Simulation summary

Ca3ScCoO6 [R-3c]
functional: PBE0
calculated largest energy gap near the Fermi level: 5.457 eV
calculated energy of the lowest unoccupied state relative to the highest occupied state: 5.457 eV

Rb₂Cu₂TiS₄ [#132]
functional: PBEsol
calculated largest energy gap near the Fermi level: 1.598 eV
calculated energy of the lowest unoccupied state relative to the highest occupied state: 1.598 eV
expt.: band gap 2.19 eV (optical absorption)

TiSn4S5Se5, neutral Se vacancy (site 4 of 5) in a sheet, 30-atom cell
functional: HISS
calculated largest energy gap near the Fermi level: 1.251 eV
calculated energy of the lowest unoccupied state relative to the highest occupied state: 1.251 eV

tetragonal PbTiO3 [P4mm], V substituting for Ti, 25% V
functional: PBEsol
remark: doubtful: it relaxed to a cell whose proportions differ from the given one's by over 8%
calculated largest energy gap near the Fermi level: 1.077 eV
calculated energy of the lowest unoccupied state relative to the highest occupied state: 0.421 eV

NaBaBO3 [C2/m], N substituting for O (site 1 of 2), 1 in 24
functional: HSE06
calculated largest energy gap near the Fermi level: 3.046 eV
calculated energy of the lowest unoccupied state relative to the highest occupied state: 3.046 eV
net μ_spin per cell: 1 μB
maximum site-projected spin moment: 0.483 μB

Zn3S2Te [Cc], P substituting for S (site 1 of 2), 1 in 12
functional: SOGGA
remark: doubtful: the moment doesn't fit the electron count, so bands are partly filled on this k-mesh
calculated largest energy gap near the Fermi level: 1.295 eV
calculated energy of the lowest unoccupied state relative to the highest occupied state: 0.000 eV

pyrochlore indium pyrosilicate, Pt on the In site, 1 in 8
functional: HISS
calculated largest energy gap near the Fermi level: 3.509 eV
calculated energy of the lowest unoccupied state relative to the highest occupied state: 3.509 eV
net μ_spin per cell: 1 μB
maximum site-projected spin moment: 0.593 μB

zinc telluride [#216]
functional: HISS
calculated largest energy gap near the Fermi level: 2.633 eV
calculated energy of the lowest unoccupied state relative to the highest occupied state: 2.633 eV
expt.: band gap 2.26 eV (cubic, 300 K)

Ag₂SiSe₃ [#14], S on the Se site (4-fold site), 1 in 12
functional: PBE0
calculated largest energy gap near the Fermi level: 2.457 eV
calculated energy of the lowest unoccupied state relative to the highest occupied state: 2.457 eV

CuFeBr₂I₂ [#1], Se on the I site (site 1 of 2), 1 in 8
functional: B3LYP
calculated largest energy gap near the Fermi level: 1.621 eV
calculated energy of the lowest unoccupied state relative to the highest occupied state: 1.621 eV
net μ_spin per cell: 1 μB
maximum site-projected spin moment: 3.822 μB

AlB₃N₄ [#215], neutral Al vacancy, 64-atom cell
functional: HSE06
calculated largest energy gap near the Fermi level: 2.242 eV
calculated energy of the lowest unoccupied state relative to the highest occupied state: 2.116 eV
net μ_spin per cell: 3 μB
maximum site-projected spin moment: 0.501 μB

Ca2LaNbO6 [Pc]
functional: r2SCAN
calculated largest energy gap near the Fermi level: 3.985 eV
calculated energy of the lowest unoccupied state relative to the highest occupied state: 3.985 eV

ordered Cd₀.₁₂₅Zn₀.₈₇₅S₀.₈₇₅Se₀.₁₂₅ [#156], Br on the Se site, 1 in 4
functional: SOGGA
remark: doubtful: the moment doesn't fit the electron count, so bands are partly filled on this k-mesh
calculated largest energy gap near the Fermi level: 0.634 eV
calculated energy of the lowest unoccupied state relative to the highest occupied state: 0.000 eV

ilmenite-type zinc metagermanate [#148], Sn on the Zn site, 1 in 8
functional: r²SCAN+SOC
calculated largest energy gap near the Fermi level: 2.048 eV
calculated energy of the lowest unoccupied state relative to the highest occupied state: 1.204 eV

Cd₄Zn₃Se₂Te₅ [#160], neutral Cd vacancy (next to 1 Se and 3 Te), 42-atom cell
functional: r²SCAN+rVV10
remark: doubtful
calculated largest energy gap near the Fermi level: 0.824 eV

Ga3AlN2P2 [P1]
functional: HSE06
calculated largest energy gap near the Fermi level: 0.205 eV
calculated energy of the lowest unoccupied state relative to the highest occupied state: 0.205 eV

K₂SrCd₂O₄ [#12], Rb on the K site, 1 in 6
functional: B1WC
calculated largest energy gap near the Fermi level: 2.669 eV
calculated energy of the lowest unoccupied state relative to the highest occupied state: 2.669 eV

IrAsTe [#198], Sb on the As site, 1 in 8
functional: HISS
calculated largest energy gap near the Fermi level: 1.705 eV
calculated energy of the lowest unoccupied state relative to the highest occupied state: 1.705 eV

cubic trizirconium tetranitride, Fe on the Zr site, 1 in 12
functional: HSE06
remark: doubtful: the moment doesn't fit the electron count, so bands are partly filled on this k-mesh
calculated largest energy gap near the Fermi level: 0.340 eV
calculated energy of the lowest unoccupied state relative to the highest occupied state: 0.000 eV
net μ_spin per cell: 4.25 μB
maximum site-projected spin moment: 3.694 μB
expt.: undoped Zr3N4 (cubic (c-Zr3N4), I-43d): band gap 1.6 eV

dirubidium rhodizonate [#12]
functional: PBEsol
calculated largest energy gap near the Fermi level: 2.594 eV
calculated energy of the lowest unoccupied state relative to the highest occupied state: 0.968 eV

Ba₂V₃O₉ [#4], P on the vanadium site (site 1 of 3), 1 in 6
functional: r²SCAN+D3(BJ)-ATM
calculated largest energy gap near the Fermi level: 1.019 eV
calculated energy of the lowest unoccupied state relative to the highest occupied state: 0.831 eV

chalcopyrite silver aluminium diselenide, Pb on the Al site, 1 in 10
functional: HSE06
calculated largest energy gap near the Fermi level: 1.048 eV
calculated energy of the lowest unoccupied state relative to the highest occupied state: 0.430 eV
net μ_spin per cell: 1 μB
maximum site-projected spin moment: 0.130 μB
expt.: undoped AgAlSe2 (I-42d): band gap 2.55 eV

Ga₄Al₃P₇ [#44]
functional: LDA
calculated largest energy gap near the Fermi level: 1.487 eV
calculated energy of the lowest unoccupied state relative to the highest occupied state: 1.487 eV

BaRhO₆I [#149], neutral Rh interstitial, 27-atom cell
functional: DD-RSH-CAM
calculated largest energy gap near the Fermi level: 2.687 eV
calculated energy of the lowest unoccupied state relative to the highest occupied state: 2.687 eV
net μ_spin per cell: 1 μB
maximum site-projected spin moment: 0.589 μB

rhombohedral lanthanum aluminium oxide [#167], Ni on the Al site, 25% Ni
functional: sX-LDA
calculated largest energy gap near the Fermi level: 3.991 eV
net μ_spin per cell: 1 μB
maximum site-projected spin moment: 1.630 μB
expt.: undoped LaAlO3 (R-3c): band gap 5.6 eV (single crystal, optical measurement)

CaSn₂S₃ [#139]
functional: r2SCAN
calculated largest energy gap near the Fermi level: 0.389 eV
calculated energy of the lowest unoccupied state relative to the highest occupied state: 0.389 eV

InGaAlSb3 [P2], Tl substituting for In, 1 in 4
functional: HSE06
calculated largest energy gap near the Fermi level: 0.749 eV
calculated energy of the lowest unoccupied state relative to the highest occupied state: 0.749 eV

gallium monosulfide [#12], neutral Ga vacancy (site 1 of 3), 36-atom cell
functional: r²SCAN+D4
calculated largest energy gap near the Fermi level: 1.272 eV
calculated energy of the lowest unoccupied state relative to the highest occupied state: 0.000 eV
expt.: undoped GaS (P63/mmc): band gap 2.53 eV

MgZn₂O₃ [#139], Hg on the Zn site, 1 in 10
functional: M08-SO
calculated largest energy gap near the Fermi level: 5.582 eV
calculated energy of the lowest unoccupied state relative to the highest occupied state: 5.582 eV
expt.: MgZn2O3 (alloy, P63mc): band gap 3.99 eV (film, optical transmission)

NiAs-type magnesium telluride [#194], Ge on the Te site, 4.17% Ge
functional: HSE06
calculated largest energy gap near the Fermi level: 0.925 eV
calculated energy of the lowest unoccupied state relative to the highest occupied state: 0.925 eV
net μ_spin per cell: 2 μB
maximum site-projected spin moment: 0.518 μB
expt.: undoped MgTe (phase not stated): band gap 3.49 eV

eulytine (bismuth orthosilicate), Sc on the Bi site, 1 in 8
functional: N12-SX
calculated largest energy gap near the Fermi level: 5.395 eV
calculated energy of the lowest unoccupied state relative to the highest occupied state: 5.395 eV
expt.: undoped Bi4Si3O12 (I-43d): optical gap 4.35 eV (single crystal, transmission cut-off wavelength)

kieserite-type H₂MnSeO₅
functional: DD-RSH-CAM
remark: not the ground state
calculated largest energy gap near the Fermi level: 6.282 eV
calculated energy of the lowest unoccupied state relative to the highest occupied state: 6.282 eV
maximum site-projected spin moment: 4.509 μB